DFT results

According to DFT (PBEsol), a neutral indium-on-yttrium antisite defect in InSc₂YN₄ (space group P2/m) (pure-element reservoirs, 32-atom supercell) has a formation energy of 3.97 eV. According to hybrid DFT (HSE06), a slab cut parallel to the (001) plane of MoTi₂Ge₂Si₄ (slab thickness of about 13 Å, indexed in the ordered cell, Si atoms nearest the surface replaced with Ni) has a calculated band gap of 0.00 eV. At the DFT (r2SCAN) level, GaInB₂As₃Sb (space group P1) shows a mean distance from Ga to its 4 nearest neighbours of 2.505 Å. According to DFT (PBEsol), Sc3CuZn3Si2 (space group P-62m) has a density of states within about 0.2 eV of the Fermi level of 0.284 states/eV per atom, a shear modulus (Hill average) of 75.75 GPa, a Young's modulus (Hill average) of 184.8 GPa, an elastic constant C11 of 191.8 GPa, an elastic constant C12 of 55.58 GPa and an elastic constant C13 of 75.97 GPa. At the optB88-vdW level, AlAuNiHf (space group P3̄m1) shows a density of states within about 0.4 eV of the Fermi level of 0.454 states/eV per atom. At the DFT (r2SCAN) level, Ge substituting for C in Mo3Al2C (space group P4132) (1 in 4) shows a lattice constant a of 6.983 Å, a mean distance from the doped site to its 6 nearest neighbours of 2.455 Å and a change in volume per atom of 5.782 %. At the SevenNet-0 (machine-learned potential) level, HfNbMnCo (space group F-43m) shows a longitudinal speed of sound in a polycrystal of 4.519 km/s, a transverse speed of sound in a polycrystal of 1.402 km/s and an elastic Debye temperature of 193.2 K. At the DFT (PBEsol) level, MgAl2S2Se2 (space group P1) shows a volume of 23.4 Å³ per atom. According to DFT (PBEsol), the (100) surface of Pd3S (space group Cmcm) (11.0 Å film) has a calculated band gap of 0.00 eV. At the DFT (PBEsol) level, PdScP(101̄0) surface (space group P6̄2m) (film thickness 17.0 Å) shows a density of states within about 0.2 eV of the Fermi level of 0.439 states/eV per atom. In experiments on Ga0.4Al0.6N (alloy, P63mc), the band gap is 5.0 eV (film, 10 K, band-edge photoluminescence peak). According to hybrid DFT (HSE06), ordered Ga₀.₄Al₀.₆N(001) surface (space group I4/mmm) (film thickness 10.3 Å) has a calculated band gap of 3.84 eV. According to HSE12s, Sn₂NiPd(112̄0) surface (space group P3̄m1) (film thickness 8.0 Å) has a calculated band gap of 0.00 eV.